First-principles data

Calculations on Sr₂RuTiO₆ (P4/mmm) with DFT-LDA (remark: doubtful) yield a highest spin moment of any atom of 0.145 μB. Calculations on LiLaVO₄ (P4/nmm) (no spin) with PBEsol+U yield an average volume per atom of 11 Å³/atom. Calculations on ordered W₀.₇₅Mo₀.₂₅S₁.₅Se₀.₅ (Imm2) (+2% biaxial strain in the (010) plane, other dimensions held) with MS2 yield a theoretical electronic band gap of 0.6 eV. Calculations on MnWC₂ (Amm2) with DFT (PBE) yield a near-Fermi-level density of states (DOS, window half-width ≈ 0.2 eV) of 0.443 states/eV per atom and a Fermi-surface average of vF of 3.860 10⁵ m/s. With DFT (PBEsol), we obtain for AgRu₃ (Pm3̄m) a near-Fermi-level density of states (DOS, window half-width ≈ 0.2 eV) of 1.462 states/eV per atom, a Fermi-surface average of vF of 3.450 10⁵ m/s, a DOS spin polarization near EF of 17.36 %, a shear modulus (VRH average) of 120.5 GPa, an E_Hill of 313.8 GPa and a C11 of 387.6 GPa. With DFT (PBE), we obtain for Li₃Al₂ (R3̄m) an average volume per atom of 16 Å³/atom. Calculations on Ga₅AlAs₆ (R3) (+2.4% biaxial strain in the (0001) plane) with GFN1-xTB (tight binding) yield an average volume per atom of 25 Å³/atom. Calculations on MgZn₂Te₃ (Imm2) (+2% biaxial strain in the (001) plane) with DFT (PBEsol) (remark: without LO-TO splitting) yield a highest-frequency Γ mode without LO–TO splitting of 250 cm-1. Calculations on SiO2 (C2) (+1.5% biaxial strain in the (001) plane) with DFT (PBE) yield a unit-cell edge length a of 7.779 angstrom, a b of 12.25 angstrom, a lattice parameter c of 4.933 angstrom, a ρ of 1.865 g/cm³, a mean nearest-neighbor separation of 1.632 angstrom and a minimum first-shell distance around Si of 1.622 angstrom. Experiment gives unstrained SiO2 (amorphous, fused quartz fiber) a density of 2.2 g/cm³. Calculations on ZrGeO₄ (zirconium germanate) (Pmc2₁) with DFT (PBE) yield an average volume per atom of 12 Å³/atom. In the lab, ZrGeO4 (I41/a) shows a volume of 10.41 Å³/atom (diffraction). Calculations on MgPt3N3F3 (Pm) with PET-MAD-S 1.6 (machine-learned potential) yield a shear modulus (VRH average) of 35.41 GPa and an E_Hill of 95.02 GPa. With DFT (PBEsol), we obtain for ScAlO₃ (scandium aluminate) (R32) a ρ of 3.986 g/cm³, a mean nearest-neighbor separation of 1.952 angstrom, a unit-cell edge length a of 5.056 angstrom, a lattice parameter c of 13.54 angstrom and an average of the 6 shortest interatomic distances from the Al site of 1.949 angstrom. In experiments on ScAlO3 (perovskite, Pnma), the density is 4.28 g/cm³. Calculations on rock-salt strontium sulphide (Fm3̄m) with PET-MAD-S 1.6 (machine-learned potential) yield an average volume per atom of 28 Å³/atom. Experiment gives SrS (Fm-3m) a volume of 27.14 Å³/atom (diffraction). With DFT (PBE), we obtain for TiMoN₂ (Pmm2) (on the lattice of CrMoN2) a theoretical electronic band gap of 0.0 eV. With HSE06@PBE, we obtain for NaBiO₂ (P4mm) a theoretical electronic band gap of 2.2 eV. With PBE+D3(BJ), we obtain for CuSnO₂ (P4mm) a formation energy from the elements of -0.8 eV atom⁻¹. Calculations on ordered Ba₀.₅Sr₀.₅ZrO₃ (Fm3̄m) (-0.8% biaxial strain in the (111) plane) with DFT (PBEsol) yield an average volume per atom of 14 Å³/atom. With r²SCAN+D3(BJ), we obtain for GaB₃N₃Sb (Pmm2) (remark: doubtful: it includes the strain energy of another functional's geometry) a formation energy from the elements of -0.2 eV atom⁻¹. With DFT (PBE), we obtain for Sr₂HfSnO₆ (P4/m) a ΘD (elastic) of 502.8 K. Calculations on Zr₂Si₃C₅ (P3m1) with SCAN yield an average volume per atom of 13 Å³/atom. With PET-MAD-S 1.6+D3(BJ) (machine-learned potential), we obtain for trigonal selenium (+0.8% biaxial strain in the (0001) plane) (remark: doubtful: it relaxed to a cell whose proportions differ from the given one's by over 8%; without LO-TO splitting) a highest-frequency Γ mode without LO–TO splitting of 222 cm-1. In the lab, unstrained Se (P3221) shows a highest zone-centre phonon of 237 cm⁻¹ (Raman-active A1 mode). Calculations on Sc₂InBiO₆ (Cm) with SevenNet-0 (machine-learned potential) yield a lowest zone-centre optic mode frequency (negative when imaginary) of 51.73 cm-1. Calculations on KBaI₂Br (P4/mmm) with SevenNet-0 (machine-learned potential) (remark: without LO-TO splitting) yield a highest-frequency Γ mode without LO–TO splitting of 146 cm-1. Calculations on ordered GaAs₀.₅Sb₀.₅ (P4̄m2) (at 0.5 GPa) with PBE+D4 (remark: doubtful: the gap is so narrow that the bands may be crossed or inverted) yield a theoretical minimum vertical band gap of 0.023 eV. Experiment gives GaAs0.5Sb0.5 (alloy, F-43m) at ambient pressure a band gap of 0.81 eV. With DFT (PBE), we obtain for SrAuBi (P6₃/mmc) an average volume per atom of 31 Å³/atom. Experiment gives SrAuBi (P63/mmc) a volume of 28.80 Å³/atom (diffraction). With PET-OMat-S (machine-learned potential), we obtain for InGaN2 (P3m1) a formation energy from the elements of -0.2 eV atom⁻¹. With r2SCAN meta-GGA, we obtain for SnSi₂Ge₃ (Cm) (Imm2 order) an average volume per atom of 23 Å³/atom. Calculations on Zn₄ZrN₂As₂ (P4/mmm) with MACE-MPA-0 (machine-learned potential) (remark: doubtful: the cell is unstable against strain in DFT) yield a bulk modulus B of 113 GPa. With DFT-LDA, we obtain for MnNiAg₂ (P4/mmm) a ρ of 9.829 g/cm³, a mean nearest-neighbor separation of 2.629 angstrom, a unit-cell edge length a of 3.189 angstrom, a lattice parameter c of 5.470 angstrom and an average of the 12 shortest interatomic distances from the Ag site of 2.746 angstrom. Calculations on BeSnAs₂ (R3m) with PET-MAD-S 1.6 (machine-learned potential) yield a bulk modulus B of 62 GPa. With DFT (PBEsol), we obtain for TiAlO3 (R3c) (+3% uniaxial strain along [1-100], other dimensions held) a near-Fermi-level density of states (DOS, window half-width ≈ 0.2 eV) of 0.526 states/eV per atom, a DOS spin polarization near EF of 99.87 %, a highest spin moment of any atom of 0.685 μB and a uniaxial stress (tension positive) of 10.40 GPa. With DFT (PBE), we obtain for AuZn₂Sn₂ (Ccc2) (-0.75% uniaxial strain along [010]) (remark: doubtful) a ΔE vs. the undeformed cell of 0.206 meV atom⁻¹.